First-principles data

With PBE+SOC, we obtain for tetragonal hafnium dihydride (100) (5.2 Å thin film) a work function of 2.77 eV. With PBEsol, we obtain for C40 vanadium disilicide (0001) in P6422, #181 (6.3 Å thin film) a density of states within about 0.2 eV of the Fermi level of 0.806 states/eV per atom, a spin polarisation near the Fermi level of -6.78 % and a largest spin moment on one atom of 0.809 μB. With optB88-vdW, we obtain for the neutral V_In defect (site 1 of 3) in indium aluminum oxide In3AlO6 in R3, #146 (vs. pure elements, 40 atoms/cell) (remark: doubtful: it includes the strain energy of another functional's geometry) a formation energy of 8.16 eV. With HSE06, we obtain for rhombohedral cesium germanium tribromide in R3m, #160 a calculated widest gap near the Fermi level of 1.115 eV and a calculated gap between filled and empty levels of 1.115 eV. Calculations on the (10-11) surface of Li2AgGe in R-3m (7.7 Å film) with PBE yield a density of states at the Fermi level of 0.261 states/eV per atom. Calculations on CuBiOTe (100) in P4/nmm, #129 (8.1 Å thin film) with PBE yield a surface energy of 0.26 J/m². With rev-vdW-DF2, we obtain for a freestanding sheet of tin zinc selenide SnZnSe2 in R3m, #160 (4-layer slab) a calculated band gap of 0.00 eV. With MACE-MPA-0+D3(BJ) (machine-learned potential), we obtain for In4Se3S in R3m, #160 a formation energy of -0.52 eV per atom. Calculations on the (001) surface of ZrTiO4 in P21 (5.1 Å film) with PBEsol yield an ionization potential of 4.47 eV. With PBE, we obtain for the neutral V_Te defect (site 4 of 4) in W3MoSe4Te4 in P3m1, #156 (vs. pure elements, 36 atoms/cell) (remark: doubtful: it includes the strain energy of another functional's geometry) a formation energy of 1.91 eV. Calculations on a (11-20)-oriented surface of hafnium zirconium nitride HfZrN2 in P-6m2, #187 (4.7 Å thin film) with PET-OMAD-S (machine-learned potential) yield a surface energy of 2.55 J/m². Calculations on baddeleyite (zirconium dioxide) with LDA yield a calculated band gap of 3.45 eV. In experiments on it, the band gap is 5.5 eV. Calculations on silicon dioxide in C2, #5 with PBE yield a lattice constant a of 7.662 Å, a lattice constant b of 12.05 Å and a lattice constant c of 4.959 Å. Calculations on a freestanding sheet of monoclinic germanium arsenide in C2/m, #12 (2-layer slab) with rev-vdW-DF2 yield an ionization potential of 4.98 eV. With r2SCAN, we obtain for trigonal tellurium (0001) (6.0 Å thin film) a calculated band gap of 0.31 eV. When bulk Te (P3121) is measured, the band gap is 0.34 eV (300 K). With PBE, we obtain for the Nb_W defect in tungsten rhenium oxide WReO6 in P4/mmm, #123 (1 out of 4) a density of states within about 0.4 eV of the Fermi level of 0.146 states/eV per atom. Calculations on the (010) surface of ScNiSi in Pnma (6.0 Å film) with PBE yield a work function of 4.18 eV. With r2SCAN, we obtain for a (010)-oriented surface of zirconium titanium vanadium nitride Zr2Ti2VN5 in Imm2, #44 (6.5 Å thin film) a density of states within about 0.2 eV of the Fermi level of 0.469 states/eV per atom, a spin polarisation near the Fermi level of 19.31 % and a largest spin moment on one atom of 1.368 μB. With LDA, we obtain for the Co_Ru defect in hcp ruthenium metal in P63/mmc, #194 (x_Co = 6.25%) a density of states within about 0.4 eV of the Fermi level of 0.921 states/eV per atom. Calculations on the Ge_Ga defect (6-fold site) in gallium telluride Ga3Te4 in I41/amd, #141 (1 out of 12) with PET-MAD-S 1.6 (machine-learned potential) yield a substitution energy of 0.59 eV. Calculations on a (111) film of Co (about 10 Å thick, with Cu for the outermost Co) with PBEsol yield a density of states within about 0.2 eV of the Fermi level of 0.846 states/eV per atom, a spin polarisation near the Fermi level of -58.44 % and a largest spin moment on one atom of 1.668 μB. Calculations on the tin germanide SnGe in Fmmm, #69 with LDA yield a density of states within about 0.2 eV of the Fermi level of 0.342 states/eV per atom and a mean Fermi velocity of 9.804 10⁵ m/s. With PBEsol, we obtain for the Sb_Ge defect in a sheet of germanium monotelluride (x_Sb = 25%) (remark: doubtful) a net spin moment of the cell of 0.276 μB and a largest spin moment on one atom of 0.064 μB. Calculations on the (10-10) surface of alpha-Ta2C in P-3m1 (10.7 Å film) with r2SCAN yield a density of states within about 0.2 eV of the Fermi level of 0.568 states/eV per atom. Calculations on the neutral V_Rb defect in rock-salt rubidium hydride in Fm-3m, #225 (supercell size: 32 atoms, chemical potential limit: H-rich) with PBE (remark: doubtful: it includes the strain energy of another functional's geometry) yield a formation energy of 2.40 eV. With MACE-MPA-0 (machine-learned potential), we obtain for a (11-20)-oriented surface of Co-Cu compound CoCu in P-6m2, #187 (8.6 Å thin film) a surface energy of 1.82 J/m². Calculations on In3P2Sb (100) in I-4m2, #119 (8.6 Å thin film) with PW91 yield an ionization potential of 4.72 eV. Calculations on a freestanding sheet of 3R-molybdenum diselenide (1 layer thick) with rev-vdW-DF2 yield a hole mass (harmonic mean over directions) of 0.661 m_e. Calculations on Ge3CSi4O16 in C2 with PBEsol (remark: doubtful: it includes the strain energy of another functional's geometry) yield an energy of mixing from GeSiO4 and CSiO4 in the C2221 structure of 6.816 meV/atom. With HSE06, we obtain for a freestanding sheet of tungsten molybdenum telluride WMoTe4 in Pmmn, #59 (2-layer slab) an ionization potential of 5.04 eV. With HSE06@PBE, we obtain for the (110) surface of zinc-blende GaAs in F-43m (14.2 Å film) an ionization potential of 5.25 eV. Experiment gives it an ionisation energy of 5.4 eV (single crystal, (110) face, cleaved surface, photoelectric yield spectra). With PBEsol, we obtain for the (11-20) surface of ZnSiCS in R3m (8.2 Å film) an electron affinity of 4.11 eV.